Compound & Space group & Method & Formation enthalpy [eV atom⁻¹] & experiment \\
\hline
Y4Ni3MnO12 & P-1 & r2SCAN+U & -2.69 & - \\
Cs2CrTiS4 & Fddd & r2SCAN+rVV10 & -1.42 & - \\
AgBiF5 & C2/c & DFT (r2SCAN) & -2.00 & - \\
CuMnSnS4 & Imma & DFT (r2SCAN) & -0.64 & - \\
La3Pt2Au4 & C2/m & DFT (r2SCAN) & -0.97 & - \\
Ca4Au & Fdd2 & DFT (r2SCAN) & -0.35 & - \\
CsAcSnS3 & P21/m & r2SCAN+rVV10 & -1.59 & - \\
NaCe5Te8 & I-4 & r2SCAN+rVV10 & -1.69 & - \\
C9H12BrN3O4S & P-1 & r2SCAN+rVV10 & -0.26 & - \\
La4CoBi & C2/m & DFT (r2SCAN) & -0.41 & - \\
C20H32CdN4O6S2 & P-1 & r2SCAN+rVV10 & -0.30 & - \\
SrPbHgO2Cl2 & Cm & DFT (r2SCAN) & -1.76 & - \\
Y2Rh3Ir3B4 & P2/m & DFT (r2SCAN) & -0.77 & - \\
Fr3BrF2 & Immm & r2SCAN+rVV10 & -2.51 & - \\
C20H20F6PS12 & P1 & r2SCAN+rVV10 & -0.30 & - \\
LiSbSeS & Cc & DFT (r2SCAN) & -0.73 & - \\
C13H19ClGeN2 & P-1 & r2SCAN+rVV10 & -0.12 & - \\
MnPt2Sn4 & R-3m & DFT (r2SCAN) & -0.42 & - \\
Ce2TaS6 & P21/c & DFT (r2SCAN) & -1.78 & - \\
Mn2Al3Si & Fd-3m & DFT (r2SCAN) & -0.23 & - \\
C18H15F4IrNO & P-1 & r2SCAN+rVV10 & -0.25 & - \\
Zr2AgGa3 & Cm & DFT (r2SCAN) & -0.50 & - \\
CsCl-type YZn & - & DFT (r2SCAN) & -0.39 & formation enthalpy = -89.7 kJ/mol (give or take 0.023, extrapolated from higher temperatures, at 298 K, from the vapour pressure of zinc) \\
vanadium(IV) oxide sulfate & P-1 & r2SCAN+U & -1.91 & VO(SO4) (phase not stated): formation enthalpy = -1309 kJ/mol, or -1.938 eV/atom (298 K) \\
YbSnI4 & P2/m & r2SCAN+rVV10 & -1.14 & - \\
Li4PtHgGe2 & P-4m2 & DFT (r2SCAN) & -0.50 & - \\
Ba2RhSbO6 & Fm-3m & DFT (r2SCAN) & -2.08 & - \\
TaNiS5 & Cmcm & r2SCAN+rVV10 & -0.67 & - \\
MnNi2Pt9 & P4/mmm & DFT (r2SCAN) & -0.23 & - \\
CoZn2 & Cmcm & DFT (r2SCAN) & 0.01 & - \\
C10H14O3 & P21 & r2SCAN+rVV10 & -0.33 & - \\
Cu12Mo3O16(SO4)5 & Pm & DFT (r2SCAN) & -1.28 & - \\